Calculated properties

formula  space group  system  method  remark  result  lab value
ZnCd₃O₄  P4̄3m  -  r2SCANh  -  computed energy band gap 0.95 eV  ZnCd3O4 (alloy, Fm-3m): optical gap = 2.8 eV
Ba2Pt2Zn  R-3m  -  r2SCAN  -  lowest Γ-point phonon frequency excluding acoustic modes (imaginary reported as negative) 47.69 cm^-1  -
Al₄Ru₂Ti₃Sc₃  I4/mmm  -  SevenNet-0 (machine-learned potential)  -  transverse sound velocity vt of the polycrystalline aggregate 2.222 km s⁻¹; elastic Debye temperature θD 290.5 K  -
CuAt  F4̄3m  -  r2SCAN  -  average volume per atom 30.4 Å³ per atom  -
Sn₂BeMgP₄  I4̄  -  r2SCAN  -  lattice parameter a 5.611 angstrom; lattice parameter c 11.34 angstrom; mass per unit volume 3.670 g/cm3; mean nearest-neighbour distance 2.331 angstrom  -
PbSiO4  Cmmm  -  PBEsol  -  average volume per atom 10.8 Å³ per atom  -
AlCuMg  I4mm  lattice fixed to that of MgZnAl  rev-vdW-DF2  doubtful  Fermi velocity averaged over the Fermi surface 9.664 10⁵ m/s  -
Al₂GaNP₂  Cm  -  revTPSS  -  direction-averaged hole mass mh (harmonic mean) 0.472 m₀  -
Al₂Ga₂N₃P  Pmm2  -  HSE06  doubtful: it includes the strain energy of another functional's geometry  E_f -0.72 eV/atom  -
Al₂Ga₃N₂As₃  I4̄m2  -  PBEsol  -  GH 49.20 GPa; E_Hill 126.6 GPa; stiffness matrix element C11 168.7 GPa; stiffness matrix element C12 60.60 GPa; stiffness matrix element C13 76.73 GPa; stiffness matrix element C33 128.8 GPa  -
scheelite-type VLuO₄  -  -  PBEsol  -  lowest Γ-point phonon frequency excluding acoustic modes (imaginary reported as negative) 111.2 cm^-1; average κL at 300 K 5.522 W/m·K; κL perpendicular to c at 300 K 5.852 W/m·K; c-axis component of the lattice thermal conductivity tensor at 300 K 4.862 W/m·K; isotropic average of the lattice thermal conductivity tensor at 300 K in the absence of isotopic disorder 5.524 W/m·K  VLuO4 (I41/amd): thermal conductivity = 8 W/(m K) (single crystal, along c, undoped, approximate literature average); VLuO4 (zircon type, I41/amd): thermal conductivity = 9.77 W/(m K) (along c)
SnNiNb  F4̄3m  -  TPSS  -  E_f -0.15 eV/atom  -
MgYB₄  P6/mmm  superlattice with 1/1 periodicity  PBEsol  -  E_f -0.34 eV/atom  -
wurtzite-stannite Cu₂MgSiS₄  -  -  r2SCAN  -  computed minimum direct band gap 2.218 eV  optical gap = 3.2 eV (at an unstated temperature, by diffuse reflectance)
O1-NiO2  P-3m1  -0.8% uniaxial strain along [1-100]  vdW-DF2  doubtful: it relaxed to a cell whose proportions differ from the given one's by over 8%  lowest Γ-point phonon frequency excluding acoustic modes (imaginary reported as negative) 454.8 cm^-1  -
InBa₃O  Pm3̄m  -  PBEsol  -  lowest Γ-point phonon frequency excluding acoustic modes (imaginary reported as negative) 36.61 cm^-1  -
W₂ZrO₈  C2/m  -  LDA  doubtful  direction-averaged hole mass mh (harmonic mean) 2.863 m₀  -
IrSb  P63/mmc  -  PBEsol  -  lattice parameter a 4.017 angstrom; lattice parameter c 5.525 angstrom; mass per unit volume 13.51 g/cm3; mean nearest-neighbour distance 2.699 angstrom; min. Ir–1NN distance 2.699 angstrom; longest Ir–X distance (X = first-shell neighbor) 2.762 angstrom  a = 3.978, c = 5.521 Å (NiAs type, 298 K)
PbSr₃S₄  P4/mmm  -  PBEsol  -  average volume per atom 26.4 Å³ per atom  -
PdK₂S₂  Immm  -  PET-OMAD-S (machine-learned potential)  -  average volume per atom 23.5 Å³ per atom  -
Ni₂SrBaO₆  Fm3̄m  -  PBEsol  -  maximum atom-resolved spin moment 0.486 μ_B  -
ScAlSi  I4/mmm  -  PBEsol  -  lowest Γ-point phonon frequency excluding acoustic modes (imaginary reported as negative) 146.2 cm^-1; phonon resistivity ρph perpendicular to c at T = 300 K 19.96 μΩ·cm; phonon-limited electrical resistivity ρc at 300 K 20.89 μΩ·cm; electron-phonon interaction constant lambda 0.341; electron mean free path λ (300 K) 7.777 nm  -
Pt2IrCu3  P4/mmm  -  MACE-MPA-0 (machine-learned potential)  -  K0 185 GPa  -
PdCuNiSn2  P3m1  -  rMS-RPBEl  -  average volume per atom 17.3 Å³ per atom  -
HfKF₅  Immm  -  r2SCAN  -  lowest Γ-point phonon frequency excluding acoustic modes (imaginary reported as negative) 30.45 cm^-1; average high-frequency dielectric constant 1.848; directionally averaged long-wavelength refractive index 1.359  -
MgCN₂  R3̄m  shear strain of +1.5% between the [112̄0] and [11̄00] directions  r2SCAN  -  static εr 8.1  -
Mg2Cd3HgS6  P3m1  -  LDA  -  E_f -0.86 eV/atom  -
Cd₂ZnC₃N₆  C2/m  -  DD-RSH-CAM  -  computed energy band gap 4.61 eV  -
beta-PbO2  P42/mnm  +0.5% biaxial strain in the (110) plane  SG4  -  lowest Γ-point phonon frequency excluding acoustic modes (imaginary reported as negative) 28.89 cm^-1  -
GaCuPt₂  P4/mmm  -  PBEsol  -  average volume per atom 13.8 Å³ per atom  -
BaMgBiF  P4/nmm  -2% biaxial strain in the (001) plane  r2SCAN  -  computed energy band gap 1.38 eV  unstrained BaMgBiF (LaOAgS-type (1111) tetragonal, P4/nmm): band gap = 0.9 eV (powder, diffuse reflectance)
VNO  P2₁/c  -  HSE06  -  computed energy band gap 1.55 eV  -